[GGA-PBEsol] Ir4NiAu [P4/mmm] (remark: without LO-TO splitting): highest Γ-point phonon frequency = 240 1/cm
[GGA-PBEsol] Al₂O₄Zn spinel [Fd-3m, no. 227], -1.5% strain applied along the [110] axis (remark: without LO-TO splitting): highest Γ-point phonon frequency = 758 1/cm; vs experiment: unstrained Al2O4Zn (Fd-3m): highest zone-centre phonon 758 cm⁻¹ (single crystal, Raman)
[GGA-PBEsol] I₆InK₂Tl [R3, no. 146] (remark: without LO-TO splitting): highest Γ-point phonon frequency = 126 1/cm
[AM05] BrFRb [I4/mmm, no. 139] (remark: without LO-TO splitting): highest Γ-point phonon frequency = 297 1/cm
[HSE] Cu₂GdMg [Fm-3m, no. 225] (remark: without LO-TO splitting): highest Γ-point phonon frequency = 212 1/cm
[MACE-MPA-0 (machine-learned potential)] K3Ta2PO9 [P-3m1] (remark: without LO-TO splitting): highest Γ-point phonon frequency = 890 1/cm
[HSE06+D3(BJ)] BrOSc [Imma, no. 74] (remark: without LO-TO splitting): highest Γ-point phonon frequency = 602 1/cm
[rev-vdW-DF2] BrOP [P4/nmm, no. 129] (remark: without LO-TO splitting): highest Γ-point phonon frequency = 510 1/cm
[PET-OMat-S (machine-learned potential)] NbW3CN3 [Pmm2] (remark: without LO-TO splitting): highest Γ-point phonon frequency = 671 1/cm
[DFT-LDA] HfN₂STi [I4mm, no. 107], -1% isotropic strain within the (001) plane (remark: without LO-TO splitting): highest Γ-point phonon frequency = 702 1/cm
[HSE] BCaMg₂N₃ [P6₃/mmc, no. 194], -1.5% isotropic strain within the (0001) plane (remark: without LO-TO splitting): highest Γ-point phonon frequency = 1837 1/cm
[r²SCAN] Y5Ge2O12 [C2/m] (remark: without LO-TO splitting): highest Γ-point phonon frequency = 684 1/cm
[MACE-MPA-0 (machine-learned potential)] Sb₂Te₃ [P2₁/m, no. 11] (remark: without LO-TO splitting): highest Γ-point phonon frequency = 166 1/cm; vs experiment: Sb2Te3 (rhombohedral): highest zone-centre phonon 165 cm⁻¹ (A1g mode)
[HSE] Ga₄Pb [I4/m, no. 87], lattice fixed to that of Al₄Pb (remark: without LO-TO splitting): highest Γ-point phonon frequency = 140 1/cm
[HSE] VPtNi [P-6m2] (remark: without LO-TO splitting): highest Γ-point phonon frequency = 275 1/cm
[MACE-MPA-0 (machine-learned potential)] MnCo5Pt2 [I4/mmm] (remark: without LO-TO splitting): highest Γ-point phonon frequency = 231 1/cm
[r2SCAN+D3(BJ)] InLiO₂ [I-42d, no. 122] (remark: without LO-TO splitting): highest Γ-point phonon frequency = 618 1/cm
[GGA-PBEsol] CdNaP [P6₃/mmc, no. 194] (remark: without LO-TO splitting): highest Γ-point phonon frequency = 287 1/cm
[GGA-PBEsol] Ga₅InSb₇Sc [R3m, no. 160], lattice fixed to that of InGa₅AlSb₇ (remark: without LO-TO splitting): highest Γ-point phonon frequency = 258 1/cm
[PET-MAD-S 1.6 (machine-learned potential)] SrPt2Zn3 [P6/mmm] (remark: without LO-TO splitting): highest Γ-point phonon frequency = 227 1/cm
[PET-OMAD-S+D3(BJ) (machine-learned potential)] Al4SbP3 [P21] (remark: without LO-TO splitting): highest Γ-point phonon frequency = 447 1/cm
[HSE] GeTe₄Zn₂ [I-42m, no. 121] (remark: without LO-TO splitting): highest Γ-point phonon frequency = 234 1/cm
[HISS] Ag₂GeS₂Te [Cmc2₁, no. 36] (remark: without LO-TO splitting): highest Γ-point phonon frequency = 426 1/cm
[GGA-PBEsol] ordered Sc₀.₅Ga₀.₅N [Cmmm, no. 65] (remark: without LO-TO splitting): highest Γ-point phonon frequency = 632 1/cm
[r²SCAN] Pt₂Te [P6₃/mmc, no. 194], +4.5% strain applied along the [1-100] axis (remark: without LO-TO splitting): highest Γ-point phonon frequency = 160 1/cm
[PBE0+SOC] Ca2SiO4 [Fddd] (remark: without LO-TO splitting): highest Γ-point phonon frequency = 936 1/cm
[GGA-PBEsol] RhPt [R-3m] (remark: without LO-TO splitting): highest Γ-point phonon frequency = 244 1/cm
[HSE06+D3] Se [Cmcm, no. 63] (remark: without LO-TO splitting): highest Γ-point phonon frequency = 408 1/cm; vs experiment: Se (trigonal, P3121): highest zone-centre phonon 237 cm⁻¹ (A1 mode, Raman scattering)
[GGA-PBEsol] ordered CsNaS₀.₅Te₀.₅ [P4mm, no. 99] (remark: without LO-TO splitting): highest Γ-point phonon frequency = 195 1/cm
[SevenNet-l3i5+D3(BJ) (machine-learned potential)] GeS₃Sb [R-3, no. 148], lattice fixed to that of GeSbSe₃ (remark: without LO-TO splitting): highest Γ-point phonon frequency = 331 1/cm
[MACE-MPA-0 (machine-learned potential)] ordered Cd₀.₅Zn₀.₅SnAs₂ [I-4, no. 82], external pressure of 4.5 GPa (remark: without LO-TO splitting): highest Γ-point phonon frequency = 247 1/cm
[GGA-PBEsol] AgCLa₂ [R-3m, no. 166] (remark: without LO-TO splitting): highest Γ-point phonon frequency = 332 1/cm